Task: estimate the PET-OMat-S (machine-learned potential) result for NaAgClBr (space group R3m).
Answer: volume per atom 24.4 Å^3/atom

Task: estimate the DFT-PBEsol result for NaLiB2O4 (space group Pc).
Answer: volume per atom 10.4 Å^3/atom

Q: What does DFT-PBE give for In2GaAlP2As2 (space group Pm)?
A: The volume per atom is 24.9 Å^3/atom.

Task: estimate the PET-OMAD-S (machine-learned potential) result for InGaAsN (space group I212121).
Answer: volume per atom 18.4 Å^3/atom

Task: estimate the DFT-PBEsol result for FeCo3PdNi3 (space group P-4m2).
Answer: volume per atom 11.1 Å^3/atom

Task: estimate the DFT-PBE result for Ni (space group Fm-3m).
Answer: volume per atom 10.9 Å^3/atom
Measurements on Ni (Fm-3m) find a volume of 10.94 Å³/atom (diffraction).

Q: What does DFT-r2SCAN give for TaNbTe8 (space group P422)?
A: The volume per atom is 30.3 Å^3/atom.

Task: estimate the DFT (LDA) result for rock-salt CaTe (space group Fm-3m).
Answer: volume per atom 30.2 Å^3/atom
In experiments on it, the volume is 31.93 Å³/atom (diffraction).

Q: What does DFT-PBEsol give for AlCu (space group R-3m)?
A: The volume per atom is 13.3 Å^3/atom.
In experiments on AlCu (C2/m), the volume is 14.03 Å³/atom (diffraction).

Task: estimate the DFT-PBEsol result for CuAl5O8 (space group Pmna).
Answer: volume per atom 9.3 Å^3/atom

Task: estimate the PET-MAD-S 1.6 (machine-learned potential) result for ZrTa2 (space group I4/mmm).
Answer: volume per atom 19.8 Å^3/atom

Task: estimate the DFT-PBEsol result for LaIrGe3 (space group I4mm).
Answer: volume per atom 19.6 Å^3/atom

Task: estimate the PET-MAD-S 1.6 (machine-learned potential) result for HfZrTi2O8 (space group P2).
Answer: volume per atom 12.8 Å^3/atom

Task: estimate the DFT-PBE result for ordered Cs0.5Rb0.5H (space group P4/mmm).
Answer: volume per atom 29.4 Å^3/atom

Q: What does SevenNet-l3i5 (machine-learned potential) give for ZrTiSi4 (space group Amm2)?
A: The volume per atom is 15.5 Å^3/atom.

Task: estimate the SevenNet-0 (machine-learned potential) result for Re2RuPtSi2 (space group Pmn21).
Answer: volume per atom 14.1 Å^3/atom